Computed values

When CoFe2 (space group Fmmm) is calculated with r2SCAN meta-GGA, the magnetic moment is 2.43 μB/atom.
When Cd2ZnS3 (space group C2) (+2% biaxial strain in the (001) plane, other dimensions held) is calculated with HSE06@PBE, the calculated direct band gap is 2.198 eV.
When SnSi7 (space group Pm) (-0.75% biaxial strain in the (100) plane) is calculated with DFT (PBE), the longest Si–X distance (X = first-shell neighbor) is 2.589 angstrom and the ε_⊥ (normal to the (100) plane) is 0.250 %.
We ran DFT (PBEsol) on ordered Sn0.5Si0.5C (space group P3m1) and found that its average electron effective mass is 0.33 m0.
When ordered In0.5Al0.5N (space group Pna21) (uniaxial ε_[010] = +2%, ε_⊥ = 0) is calculated with r2SCAN meta-GGA, the average distance from each atom to its closest neighbor is 1.967 angstrom, the distance from nitrogen to the closest atom in its first coordination shell is 1.896 angstrom and the longest N–X distance (X = first-shell neighbor) is 1.915 angstrom.
When GaN (under biaxial strain of +1.5% in the (0001) plane) is calculated with DFT (PBE) (remark: without LO-TO splitting), the top zone-centre optical mode is 645 1/cm. In experiments on unstrained GaN (P63mc), the highest zone-centre phonon is 692 cm⁻¹ (300 K, inelastic x-ray scattering).
We ran r2SCAN+D3(BJ) on cubic Li3Bi (space group Fm-3m) and found that its calculated band gap E_g is 0.79 eV. In experiments on it, the band gap is 0.7 eV (thermal gap).
When inverse perovskite Ca3SnO is calculated with r2SCAN+rVV10, the K_0 is 62 GPa.
When NiAs-type MoN (P = 5 GPa) is calculated with optB86b-vdW, the mean atomic volume is 9.8 A^3/atom. Measurements on MoN (P63mc) at ambient pressure find a volume of 10.01 Å³/atom (diffraction).
We ran DFT (PBE) on a freestanding sheet of SnZnSSe (remark: doubtful: it relaxed to a cell whose proportions differ from the given one's by over 8%) and found that its calculated band gap E_g is 0.82 eV.
When MgSnAs2 (space group R3m) (-3% uniaxial strain along [0001]) is calculated with MACE-MPA-0 (machine-learned potential), the ΔE vs. the undeformed cell is 3.682 meV per atom and the uniaxial stress (+ tensile, − compressive) is -1.366 GPa.
When VCoNiSi3 (space group R3m) is calculated with PET-OMat-S (machine-learned potential), the E_f is -0.43 eV per atom.